Simulation summary

Se (space group C2/c, no. 15), at 4 GPa by PBEsol+D3 (remark: doubtful: the gap is so narrow that the bands may be inverted) => harmonic mean of the directional hole effective masses 0.301 m_e [measured: Se (trigonal, P3121) at ambient pressure: hole mass 1.4 m_e (density-of-states)]
LuNi₅ (space group P6/mmm, no. 191) by GGA-PBEsol => atomic volume 12.8 Å³ per atom [measured: volume 13.39 Å³/atom (diffraction)]
Cs₂KCrF₆ (space group Fm-3m, no. 225) by HSE06 hybrid DFT => computed energy gap 5.93 eV
Sr2NiTaO6 (space group Fm-3m), spins ferromagnetic by optB88-vdW => atomic volume 12.2 Å³ per atom
MoSn₂O₆ (space group P4₂/mnm, no. 136) by r2SCAN meta-GGA => maximum local spin moment 1.685 μ_B, median of the optical transition energies 5.956 eV
Ni₃InSn₃ (space group Cm, no. 8) by GGA-PBEsol => atomic volume 17.5 Å³ per atom
rock-salt BaS (space group Fm-3m) by GGA-PBEsol => static relative permittivity 14.5 [measured: static permittivity 11.3]
RuInO₄ (space group P2₁/c, no. 14), +1.5% biaxial strain in the (001) plane by PBEsol+DMFT => largest persistent d-electron local moment in the paramagnet 2.302 μ_B, maximum instantaneous local moment of a d shell 2.638 μ_B
Zn5CdB2P2O14 (space group P1) by HSE06+BSE => refractive index n at 589 nm with electron-hole interaction 1.829
ScPtCuSn (space group F-43m) by HSE06 hybrid DFT => density of electronic states g(E) within roughly 0.2 eV on either side of the Fermi level 0.217 states/eV per atom, average Fermi velocity 6.233 10⁵ m/s
NbCo3NiAg (space group R3m), at 2 GPa by HSE06 hybrid DFT => net spin moment 0.88 μB/atom
Ba₃Ti₂O₇ (space group Imm2, no. 44), -3% biaxial strain in the (010) plane by GGA-PBEsol (remark: doubtful: two programs disagree under PBEsol) => effective mass of electrons 0.58 m_e
Hf₂MoWO₁₀ (space group Pm, no. 6), -0.5% biaxial strain in the (001) plane by GGA-PBEsol => strain energy per atom 0.892 meV per atom, average in-plane stress (tensile positive) -1.938 GPa
FeNi₄Zn₃ (space group P4/mmm, no. 123) by GGA-PBEsol => lowest zone-centre optic mode frequency (negative when imaginary) 88.94 cm^-1
W5Rh (space group P4/mmm) by HSE06 hybrid DFT => computed energy gap 0.00 eV
Ta₄Nb₃ (space group P6/mmm, no. 191) by GGA-PBEsol => c33 315.9 GPa, c44 31.86 GPa, ν_VRH 0.381, polycrystalline longitudinal sound velocity 4.449 km/s, transverse elastic wave velocity in the polycrystal 1.952 km/s, elastic Debye temperature θD 250.2 K
Zr₂Ir₂SnAl (space group P-6m2, no. 187), on the lattice of Zr2Ir2GaAl by r²SCAN+rVV10 => density of electronic states g(E) within roughly 0.2 eV on either side of the Fermi level 0.646 states/eV per atom
C₁₄H₁₂O₈S₄ (space group P-1, no. 2), +1% uniaxial strain along [001] by rVV10 (remark: doubtful: the cell isn't fully relaxed) => atomic volume 11.1 Å³ per atom [measured: unstrained C14H12O8S4 (P-1): volume 11.43 Å³/atom (100 K, diffraction)]
Ta3W13 (space group Amm2), +1% uniaxial strain along [010] by EAM (force field) => strain energy per atom 1.820 meV per atom, σ (uniaxial, tension positive) 3.613 GPa
Ba₂Pb₂Sb₂O (space group I4/mmm, no. 139) by revTPSS => density of electronic states g(E) within roughly 0.2 eV on either side of the Fermi level 0.178 states/eV per atom
Ca₂CuFeO₃Se (space group P4/nmm, no. 129) by PET-OMat-S (machine-learned potential) => atomic volume 14.6 Å³ per atom
NaScSn₂O₆ (space group R3, no. 146) by vdW-DF-C09 => computed energy gap 2.01 eV
Sn₂Si₄C₃Ge₃ (space group Pmm2, no. 25) by GGA-PBEsol => density of electronic states g(E) within roughly 0.4 eV on either side of the Fermi level 0.075 states/eV per atom
Zr3NbIn2C2 (space group P3m1) by WC => density of electronic states g(E) within roughly 0.2 eV on either side of the Fermi level 0.361 states/eV per atom
PdPt₅ (space group C2/m, no. 12), -0.75% uniaxial strain along [010] by r2SCAN meta-GGA => distance from platinum to the furthest atom in its first coordination sphere 2.813 Å, average strain perpendicular to the loading direction 0.286 %
La2SbTe (space group Cmme) by GGA-PBEsol => lowest zone-centre optic mode frequency (negative when imaginary) 46.74 cm^-1
C₄H₆N₂Te₂Ge (space group Pmmn, no. 59), at 2 GPa by CAM-B3LYP+SOC => computed energy gap 5.70 eV
FeB (space group Pnma, no. 62) by AM05 => net spin moment 0.55 μB/atom [measured: saturation moment per atom 0.56 μB (FeB type, bulk magnetic measurements)]
Ru₃Cu₂Co₇ (space group P3m1, no. 156) by GGA-PBEsol => ΔEf 0.15 eV atom⁻¹
SnGeSi₄ (space group P-3m1, no. 164) by r2SCAN meta-GGA => lattice parameter a 3.993 Å, c-axis lattice parameter 19.73 Å, volumetric mass density 3.703 g/cm^3, average nearest-neighbor distance ⟨dNN⟩ 2.408 Å
CoAu₃Ni₃ (space group Imm2, no. 44) by HSE06 hybrid DFT => density of electronic states g(E) within roughly 0.2 eV on either side of the Fermi level 0.228 states/eV per atom, spin polarization near EF -15.83 %, maximum local spin moment 2.264 μ_B
Hf₄Pt₃Au (space group Pm, no. 6) by r²SCAN+rVV10 => atomic volume 18.8 Å³ per atom